KAsSe3 [Immm] by r²SCAN (remark: doubtful) → hole conductivity effective mass (directional harmonic mean) 0.701 m0
Mg3Dy [Fm-3m] by MACE-MPA-0 (machine-learned potential) (remark: not the ground state) → V/N 24.4 Å³ per atom; vs experiment: volume = 24.27 Å³/atom (diffraction)
tetragonal strontium metatantalate [P4/mmm, #123], -1% (001) biaxial strain by HSE06 → calculated minimum direct band gap 4.164 eV, median optical transition energy 9.678 eV, E$_{strained}$ − E$_{unstrained}$ 4.338 meV atom⁻¹, mean in-plane normal stress in the tension-positive convention -4.885 GPa; vs experiment: unstrained SrTa2O6 (orthorhombic, Pnma): band gap = 4.4 eV
PaAsSe [P4/nmm] by r²SCAN (remark: doubtful) → lowest zone-center optical phonon frequency (negative if imaginary) 59.40 1/cm
tetragonal In$_{2}$Al$_{3}$AuSe$_{8}$ [P$\bar{4}$, #81] by HSE06 → strong-absorption edge at α = 10 × 10⁴ cm⁻¹ 3.230 eV, reflectance (589 nm) 20.92 %, n(589 nm) 2.674, optical extinction coefficient at a wavelength of 589 nm 0.163, n(193 nm) 2.510, optical extinction coefficient at a wavelength of 193 nm 1.612
In4Ga2Se5S [P3m1], at 2 GPa by HSE06+D3 → electron effective mass 0.14 m0
monoclinic HI$_{3}$ [P2$_{1}$/m, #11] by HSE06+D3(BJ) → calculated energy gap 1.27 eV
Ti3Ru5Al2 [P4/mmm] by AM05 → calculated energy gap 0.00 eV
cubic Co$_{2}$Pu [Fd$\bar{3}$m, #227] by LDA (remark: doubtful: the cell is unstable against strain in DFT) → shear modulus (VRH average) 59.75 GPa, aggregate Young's modulus Y (VRH) 159.9 GPa, elastic stiffness c11 225.5 GPa, elastic stiffness c12 133.6 GPa, elastic stiffness c44 71.21 GPa, VRH Poisson's ratio 0.338
CH3N3O2S [P-1], at 1 GPa by r2SCAN+D3(BJ) → lattice parameter along the a axis 5.515 angstrom, b-axis lattice constant 5.773 angstrom, c 7.330 angstrom, density 1.928 g/cm³, average nearest-neighbor distance 1.213 angstrom, shortest center-to-vertex distance in the O coordination polyhedron 1.433 angstrom; vs experiment: CH3N3O2S (P-1): a = 5.624, b = 5.95, c = 7.633 Å (single crystal, 120 K, single-crystal X-ray diffraction, on the paper's own axes)
monoclinic CoSeCl [C2/m, #12] by rVV10 → calculated energy gap 0.52 eV
monoclinic Ga$_{2}$Al$_{2}$S$_{5}$Se [C2, #5], +1.5% (001) biaxial strain by LDA → calculated minimum direct band gap 1.065 eV
rhombohedral AuPtRh$_{2}$Mg$_{4}$ [R$\bar{3}$m, #166], +1% (0001) biaxial strain by PET-OMAD-S (machine-learned potential) → E$_{strained}$ − E$_{unstrained}$ 2.351 meV atom⁻¹, mean in-plane normal stress in the tension-positive convention 2.442 GPa
cubic Pt$_{7}$Si [Fm$\bar{3}$m, #225] by PBEsol → D(E) averaged from about 0.2 eV below to about 0.2 eV above E$_{F}$ 1.057 states/eV per atom, shear modulus (VRH average) 61.35 GPa, aggregate Young's modulus Y (VRH) 171.1 GPa, elastic stiffness c11 339.9 GPa, elastic stiffness c12 235.6 GPa, elastic stiffness c44 68.39 GPa
rhombohedral BiCd$_{2}$SbO$_{6}$ [R$\bar{3}$, #148], in the Zn$_{2}$BiSbO$_{6}$ lattice by GW (G₀W₀@r2SCAN) → strong-absorption edge at α = 10 × 10⁴ cm⁻¹ 4.374 eV, reflectance (589 nm) 12.88 %, n(589 nm) 2.119, optical extinction coefficient at a wavelength of 589 nm 0.000, n(193 nm) 2.385, optical extinction coefficient at a wavelength of 193 nm 0.925
monoclinic C$_{4}$H$_{11}$NO$_{2}$ [P2$_{1}$/c, #14], at 1.5 GPa by r2SCAN+D4 → calculated minimum direct band gap 5.987 eV